Simulation summary

| compound | system | method | computed minimum direct band gap [eV] | experiment |
|---|---|---|---|---|
| beta-silicon nitride | -1% uniaxial strain along [1-100] | PBE0@PBE | 6.646 | unstrained Si3N4 (cubic spinel, Fd-3m): band gap = 4.8 eV (powder, soft X-ray absorption and emission spectroscopy) |